Computed values

| compound | symmetry | system | lab value | functional | volume per atom [Å³ per atom] |
|---|---|---|---|---|---|
| Ni2Ga2Si | C2/m | - | - | r²SCAN | 13.0 |
| MgTaZn | P4/nmm | - | - | HISS+SOC | 17.6 |
| Nb3Pd2 | I4/mmm | - | - | PET-OMat-S (machine-learned potential) | 16.9 |
| ordered In0.2Ga0.4Al0.4P0.6Sb0.4 | Cm | - | - | r²SCAN | 24.5 |
| LaPdGaSn | R3m | - | - | optB88-vdW | 23.6 |
| TiFeCoSi | F-43m | - | - | LAK | 11.9 |
| Ti3MoSi2 | Fmm2 | - | - | PET-MAD-S 1.6 (machine-learned potential) | 15.1 |
| Mg2Si2As3P | C2 | - | - | PBEsol | 22.7 |
| Ga2SbS4 | I4/m | +0.8% (001) biaxial strain | - | PBEsol | 22.8 |
| CSe2 | Cmce | external pressure of 3 GPa | - | r²SCAN+D3(BJ) | 23.3 |
| W2Al3 | P4/m | - | - | HSE06 | 15.1 |
| Ca2PSb2 | Immm | - | - | MACE-MPA-0 (machine-learned potential) | 26.3 |
| Ru3Rh2Ag | P3m1 | - | - | r²SCAN | 14.2 |
| Ca2InO3F | P4/nmm | - | - | HSE06 | 14.6 |
| Al6As5Sb | P3m1 | +1.5% (0001) biaxial strain | - | r²SCAN | 24.5 |
| ordered ZnGe0.5Si0.5P2 | I-4 | - | - | PBEsol+U | 19.1 |
| ordered Cd0.5Zn0.5S0.875Se0.125 | P3m1 | - | - | LDA | 21.6 |
| VRh | P2/m | +1% (001) biaxial strain | unstrained VRh (P4/mmm): volume 13.58 Å³/atom (diffraction) | r²SCAN+SOC | 13.6 |
| Be2PN3 | Cmc21 | - | - | vdW-DF3-opt2 | 7.9 |
| Cr4N | Cmmm | external pressure of 5 GPa | - | HSE06 | 9.9 |
| SrZnO2 | Pnma | external pressure of 8 GPa | SrZnO2 (Pnma) at ambient pressure: volume 13.90 Å³/atom (diffraction) | PET-MAD-S 1.6+D3(BJ) (machine-learned potential) | 12.3 |
| Ga2NSb | Pmc2_1 | - | - | SOGGA | 18.3 |
| KNa2Au3SbP | R3m | - | - | r²SCAN+rVV10 | 24.3 |
| KBaTi2O6 | Fm-3m | - | - | PBEsol | 12.3 |
| ordered Zr0.5Ti0.5VO4 | P1 | - | - | r²SCAN | 10.5 |
| Mg4Te5O3 | R3 | - | - | PET-OMAD-S (machine-learned potential) | 19.6 |
| ordered In0.6Al0.4P0.4Sb0.6 | R3m | +1.5% axial strain in the [1-100] direction | - | PBEsol | 28.7 |
| anti-ThCr2Si2-type Gd2BiO2 | - | +2% (001) biaxial strain | - | r²SCAN | 21.4 |
| Mn3RuSn8 | P422 | - | - | PBEsol | 19.0 |
| WMoPtNi | Pmmm | - | - | LDA | 13.7 |
| ordered Zr0.5Ti0.5S3 | Pm | - | - | r²SCAN+D3(BJ)-ATM | 19.8 |
| CaIn2Sb | C2/m | - | - | PET-OMat-S (machine-learned potential) | 27.7 |